{"formula": "Zr₁₀Mo₁₀B₂C₁₃", "sg": "P-1", "case": "dopants on nearby sites", "xc": "r2SCAN+D3(BJ)-ATM", "remark": "doubtful: the cells may differ in a second way, such as a distortion that only some of them made, so their differences needn't come from the stated change", "energy of the pair relative to the two isolated defects [eV]": -0.006}
{"formula": "Hf3ZrSe8", "sg": "R-3m", "xc": "r2SCAN+D3(BJ)", "single-crystal elastic constant C33 [GPa]": 34.57, "single-crystal elastic constant C44 [GPa]": 4.40, "mixing enthalpy with respect to R-3m ZrSe₂ and R-3m HfSe₂ [meV atom⁻¹]": 0.601, "ν_H": 0.272}
{"formula": "Magnéli phase Ti₅O₉", "case": "substitutional As impurity at the O site (AsO) (site 8 of 9), 1/18 substitution", "xc": "r²SCAN", "lattice parameter along the a axis [Å]": 5.702, "cell length b [Å]": 7.035, "unit-cell parameter c [Å]": 8.622, "average bond length at the dopant site (3 nearest neighbors) [Å]": 2.453, "relative change in mean atomic volume [%]": 3.865}
{"formula": "In₅SnSb₃Te", "sg": "P1", "case": "substitutional Mg impurity at the In site (MgIn) (site 5 of 5), 1/15 substitution", "xc": "vdW-DF-C09", "remark": "doubtful: it includes the strain energy of another functional's geometry", "substitution energy [eV]": -0.2}
{"formula": "Mn₂Ge (manganese germanide)", "sg": "P6₃/mmc", "case": "(10-10) face, slab thickness = 7.1 Å", "xc": "HSE06", "density of states within about 0.2 eV of the Fermi energy [states/eV per atom]": 0.334, "spin polarization near the Fermi level [%]": -42.46, "largest single-site spin moment (m_max) [Bohr magnetons]": 4.182}
{"formula": "ScPt3Ga3", "sg": "R-3", "case": "neutral Sc vacancy, 28-atom cell", "xc": "HISS", "density of states within about 0.4 eV of the Fermi energy [states/eV per atom]": 0.209}
{"formula": "In9Ga2Sn", "sg": "Pmmm", "case": "neutral In vacancy (site 6 of 6), 24-atom cell, from the pure elements", "xc": "PBEsol", "E_f [eV]": 0.3}
{"formula": "rock-salt MnN", "sg": "Fm-3m", "xc": "r²SCAN", "remark": "not the ground state", "density of states within about 0.4 eV of the Fermi energy [states/eV per atom]": 0.393, "spin polarization near the Fermi level [%]": 42.87, "largest single-site spin moment (m_max) [Bohr magnetons]": 3.472, "experiment": "MnN (theta-MnN, tetragonally distorted NaCl type, I4/mmm): ordered moment 3.3 μB (for Mn, 300 K, neutron powder diffraction)"}
{"formula": "intermetallic Mg₁₂AuIn₃", "sg": "P4/mmm", "case": "substitutional Pb impurity at the In site (PbIn) (site 1 of 2), 1/6 substitution", "xc": "r²SCAN", "substitution energy [eV]": 0.1}
{"formula": "ordered Mg₀.₅Hg₀.₅PbP₂", "sg": "I-4", "xc": "PET-OMAD-S+D3(BJ) (machine-learned potential)", "VRH shear modulus G [GPa]": 20.65, "polycrystalline Young's modulus (Hill) [GPa]": 55.36, "single-crystal elastic constant C11 [GPa]": 73.68, "single-crystal elastic constant C12 [GPa]": 50.68, "single-crystal elastic constant C13 [GPa]": 49.09, "single-crystal elastic constant C33 [GPa]": 75.59}
{"formula": "La₂Ti₂SiO₉", "sg": "C2/m", "xc": "r²SCAN", "lattice parameter along the a axis [Å]": 17.03, "cell length b [Å]": 5.745, "unit-cell parameter c [Å]": 7.660, "β (conventional cell) [°]": 111.1, "experiment": "a = 17.029, b = 5.742, c = 7.631 Å (diffraction structure determination, on the paper's own axes)"}
{"formula": "Nb3Ge2", "sg": "P4/mbm", "case": "(100) surface, 3.4 Å film", "xc": "r2SCAN+D3(BJ)", "density of states within about 0.2 eV of the Fermi energy [states/eV per atom]": 0.941}